Relaxed structures from a DFT study of Ge on Se's site in Sb2Se3 (Pnma)

They can include metastable forms and reference structures, such as a clean host or a free molecule. Learned potentials proposed many of the starting structures, and made any amorphous part.

A periodic cell (GeSb24Se35), relaxed in DD-RSH-CAM with forces of up to 0.10 eV/Å left:
60
Lattice="0 0 -11.609 0 -11.9659 0 -12.0115 0 0" pbc="T T T"
Sb -4.256 -8.935 -11.18
Sb -4.207 -4.974 -11.227
Sb -4.234 -1.001 -11.205
Se -10.48 -5.015 -10.973
Se -10.438 -1.024 -10.977
Se -10.475 -8.986 -10.941
Se -6.62 -4.893 -10.15
Se -6.574 -1.013 -10.087
Se -6.573 -8.967 -10.006
Sb -11.608 -11.004 -9.636
Sb -11.655 -6.993 -9.593
Sb -11.613 -3.003 -9.614
Se -3.445 -10.979 -9.355
Se -3.441 -2.987 -9.361
Se -3.531 -6.929 -9.326
Se -9.49 -10.975 -7.98
Sb -5.65 -10.944 -8.037
Se -9.523 -6.978 -8.02
Se -9.506 -2.992 -8.02
Sb -5.585 -3.005 -7.846
Sb -5.636 -6.998 -7.737
Se -0.646 -8.958 -7.301
Se -0.64 -4.955 -7.285
Se -0.677 -0.978 -7.303
Se -4.622 -9.021 -6.405
Se -4.478 -4.981 -6.378
Se -4.523 -0.983 -6.439
Sb -10.282 -4.991 -6.255
Sb -10.302 -8.98 -6.216
Sb -10.304 -0.958 -6.216
Sb -1.763 -10.941 -5.418
Sb -1.744 -6.932 -5.376
Sb -1.73 -2.931 -5.36
Se -7.572 -3.157 -5.162
Se -7.6 -7.077 -5.145
Ge -8.027 -11.291 -4.715
Se -11.405 -10.947 -4.357
Se -11.393 -6.971 -4.321
Se -11.39 -2.982 -4.282
Sb -6.139 -1.168 -4.202
Sb -6.339 -5.122 -3.922
Sb -6.433 -9.129 -3.819
Se -2.516 -8.954 -3.598
Se -2.49 -4.958 -3.573
Se -2.486 -0.946 -3.571
Se -8.544 -0.599 -2.53
Se -8.528 -8.92 -2.173
Se -8.443 -5.04 -2.188
Sb -0.409 -8.919 -1.995
Sb -0.357 -4.937 -2.011
Sb -0.339 -0.948 -2.006
Se -5.335 -10.931 -1.434
Se -5.336 -6.98 -1.369
Se -5.257 -3.016 -1.448
Se -1.513 -10.924 -0.615
Se -1.531 -6.926 -0.626
Se -1.498 -2.933 -0.643
Sb -7.758 -10.974 -0.523
Sb -7.75 -6.99 -0.432
Sb -7.582 -3.126 -0.379

A periodic cell (GeSb24Se35, charge -1, net moment 1 μB), relaxed in DD-RSH-CAM:
60
Lattice="0 0 -11.609 0 -11.9659 0 -12.0115 0 0" pbc="T T T"
Sb -4.306 -4.955 -11.206
Sb -4.274 -8.969 -11.134
Sb -4.277 -0.956 -11.125
Se -10.519 -9.029 -10.972
Se -10.506 -5.033 -10.978
Se -10.529 -1.034 -10.97
Se -6.632 -8.97 -10.062
Se -6.623 -4.97 -10.04
Se -6.634 -0.981 -10.048
Sb -11.724 -11.01 -9.615
Sb -11.645 -7.025 -9.6
Sb -11.663 -3.037 -9.613
Se -3.461 -6.972 -9.352
Se -3.482 -10.955 -9.342
Se -3.466 -2.961 -9.34
Se -9.558 -10.996 -8.07
Se -9.505 -7.005 -8.052
Se -9.522 -3.023 -8.06
Sb -5.583 -6.925 -7.801
Sb -5.6 -2.969 -7.803
Sb -5.69 -10.918 -7.742
Se -0.611 -8.982 -7.302
Se -0.612 -5 -7.303
Se -0.619 -1.009 -7.313
Se -4.478 -8.94 -6.415
Se -4.467 -4.945 -6.392
Se -4.521 -0.937 -6.388
Sb -10.257 -5.022 -6.256
Sb -10.246 -1.004 -6.251
Sb -10.226 -9.055 -6.236
Sb -1.711 -10.957 -5.411
Sb -1.709 -6.984 -5.389
Sb -1.721 -2.978 -5.377
Ge -7.676 -10.985 -5.336
Se -7.566 -6.988 -5.166
Se -7.588 -3.06 -5.183
Se -11.332 -10.987 -4.37
Se -11.359 -6.999 -4.334
Se -11.365 -2.996 -4.338
Sb -6.389 -9.029 -3.909
Sb -6.435 -1.003 -3.928
Sb -6.416 -5.011 -3.837
Se -2.455 -8.982 -3.605
Se -2.471 -4.983 -3.592
Se -2.459 -0.982 -3.602
Se -8.496 -8.987 -2.225
Se -8.526 -4.986 -2.194
Se -8.526 -0.988 -2.221
Sb -0.349 -8.945 -1.981
Sb -0.347 -4.96 -2.006
Sb -0.352 -0.975 -1.981
Se -5.362 -10.964 -1.442
Se -5.358 -6.94 -1.405
Se -5.366 -3.001 -1.408
Se -1.55 -10.937 -0.666
Se -1.532 -6.952 -0.669
Se -1.537 -2.96 -0.667
Sb -7.738 -10.978 -0.446
Sb -7.731 -7.001 -0.41
Sb -7.741 -2.991 -0.418

A periodic cell (GeSb24Se35, charge -2), relaxed in DD-RSH-CAM:
60
Lattice="0 0 -11.609 0 -11.9659 0 -12.0115 0 0" pbc="T T T"
Sb -4.328 -4.96 -11.282
Sb -4.222 -9.045 -11.059
Sb -4.219 -0.895 -11.058
Se -10.534 -9.025 -10.974
Se -10.512 -5.028 -10.989
Se -10.547 -1.024 -10.97
Se -6.628 -8.978 -10.08
Se -6.63 -1 -10.089
Se -6.595 -4.97 -10.037
Sb -11.796 -11.004 -9.643
Sb -11.643 -7.014 -9.598
Sb -11.66 -3.041 -9.61
Se -3.393 -10.964 -9.374
Se -3.43 -6.983 -9.366
Se -3.438 -2.961 -9.359
Se -9.59 -10.998 -8.087
Se -9.493 -7.006 -8.071
Se -9.509 -3.019 -8.079
Sb -5.547 -6.946 -7.818
Sb -5.562 -2.966 -7.821
Sb -5.93 -10.925 -7.393
Se -0.618 -8.981 -7.305
Se -0.611 -4.994 -7.318
Se -0.632 -0.997 -7.322
Se -4.479 -8.932 -6.369
Se -4.457 -4.948 -6.407
Se -4.488 -0.944 -6.388
Sb -10.247 -5.034 -6.282
Sb -10.234 -0.988 -6.257
Sb -10.195 -9.101 -6.226
Sb -1.711 -10.941 -5.467
Sb -1.707 -6.986 -5.397
Sb -1.722 -2.963 -5.37
Ge -7.741 -10.973 -5.297
Se -7.587 -6.989 -5.179
Se -7.59 -3.047 -5.195
Se -11.319 -10.986 -4.419
Se -11.353 -6.976 -4.352
Se -11.359 -3.006 -4.352
Sb -6.46 -9.02 -3.887
Sb -6.471 -0.99 -3.933
Sb -6.466 -5.011 -3.775
Se -2.431 -8.976 -3.618
Se -2.475 -4.974 -3.599
Se -2.442 -0.967 -3.614
Se -8.521 -8.979 -2.175
Se -8.565 -4.993 -2.181
Se -8.531 -0.999 -2.201
Sb -0.307 -8.92 -2.011
Sb -0.339 -4.951 -2.026
Sb -0.319 -0.982 -2.008
Se -5.382 -3.023 -1.455
Se -5.353 -10.967 -1.443
Se -5.377 -6.938 -1.437
Se -1.504 -10.924 -0.712
Se -1.524 -6.95 -0.695
Se -1.53 -2.943 -0.69
Sb -7.709 -11.003 -0.417
Sb -7.71 -7.047 -0.362
Sb -7.728 -2.984 -0.401
